{"formula": "TiO", "sg": "P-62m", "case": "+3% biaxial strain in the (0001) plane", "lab value": "unstrained TiO (Fm-3m): volume 9.89 Å³/atom (diffraction)", "xc": "PET-OMat-S (machine-learned potential)", "volume [Å³/atom]": 10.9}
{"formula": "BaRuRhP2", "sg": "I-4m2, tetragonal", "xc": "MACE-MPA-0 (machine-learned potential)", "elastic constant C44 [GPa]": 33.97, "Poisson's ratio (Hill average)": 0.251, "longitudinal speed of sound in a polycrystal [km/s]": 4.607, "transverse speed of sound in a polycrystal [km/s]": 2.657, "elastic Debye temperature [K]": 321.9}
{"formula": "Nb3W", "sg": "Pm-3n, cubic", "case": "strained +3.38% in shear between [001] and [110]", "xc": "HSE", "density of states within about 0.2 eV of the Fermi level [states/eV per atom]": 0.945, "energy relative to the unstrained cell [meV/atom]": -3.490, "shear stress [GPa]": -1.152}
{"formula": "antiperovskite Sr3SnO", "sg": "Pm-3m", "xc": "MACE-MPA-0+D3(BJ) (machine-learned potential)", "volume [Å³/atom]": 26.5}
{"formula": "GaAlNP", "sg": "R3m, rhombohedral", "case": "-1% (0001) biaxial strain", "xc": "r²SCAN", "remark": "without LO-TO splitting", "top optical phonon [cm-1]": 685}
{"formula": "Cu2CdI4", "sg": "P-42m, tetragonal", "xc": "PET-OMat-S (machine-learned potential)", "bulk modulus [GPa]": 21}
{"formula": "CaSnN2", "sg": "I-42d, tetragonal", "xc": "HSE", "energy of formation [eV/atom]": -0.39}
{"formula": "BaSrBiBr", "sg": "R-3m, rhombohedral", "xc": "LDA", "theoretical band gap [eV]": 1.44}
{"formula": "CaCl4", "sg": "P-1, triclinic", "xc": "PET-MAD-S 1.6 (machine-learned potential)", "energy of formation [eV/atom]": -1.66}
{"formula": "W3Te4", "sg": "P63/m, hexagonal", "case": "under uniaxial strain of +3% in the [1-100] direction", "xc": "LDA", "density of states within about 0.4 eV of the Fermi level [states/eV per atom]": 0.568, "energy relative to the unstrained cell [meV/atom]": 5.681, "uniaxial stress, positive in tension [GPa]": 2.478}
{"formula": "rutile-type zirconium dioxide", "case": "P = 2 GPa", "lab value": "ZrO2 (P21/c) at ambient pressure: volume 11.74 Å³/atom (diffraction)", "xc": "rigid-ion Morse (force field)", "volume [Å³/atom]": 12.7}
{"formula": "BaFe2C2", "sg": "I4/mmm", "xc": "LDA", "density of states within about 0.2 eV of the Fermi level [states/eV per atom]": 0.669}